Ba4PrMn3O12 (R-3m): calculated and measured properties

### Volume
| source | value | notes |
|---|---|---|
| r²SCAN | 14.38 Å³/atom | calculated |
| lab | 13.85 Å³/atom | diffraction |